Simulation summary

We ran r2SCAN on BaCa3Si2O8 [P21/m] and found that its energy of formation is -3.27 eV/atom.
We ran r2SCAN on Ti3Ni4 [R-3] and found that its volume is 12.8 Å³/atom. As measured, it has a volume of 13.03 Å³/atom (293 K, diffraction).
We ran r2SCAN on RbAg2BS3 [Pmmn] and found that its energy of formation is -0.61 eV/atom.
When Li$_{2}$MgGa [Fm$\bar{3}$m] is calculated with PBE, the volume is 16.8 Å³/atom.
We ran a learned potential, on a structure that the potential relaxed and DFT didn't on Y$_{2}$Mn$_{6}$O$_{9}$ [C2/m] and found that its volume by a learned potential, on a structure that it relaxed and DFT didn't is 11.65 Å³ per atom, its formation energy by a learned potential, on a structure that it relaxed and DFT didn't is -2.538 eV per atom and its energy above rivals by a learned potential, on a structure that it relaxed and DFT didn't is 74 meV per atom.
We ran PBE on ZrNi2P2 [I4/mmm] and found that its volume is 13.2 Å³/atom.
We ran r2SCAN on KScSe2 [R-3m] and found that its electronic permittivity by r2SCAN is 5.82.
When Cr$_{2}$CClF [P2/m] is calculated with r2SCAN+rVV10, the volume is 12.8 Å³/atom.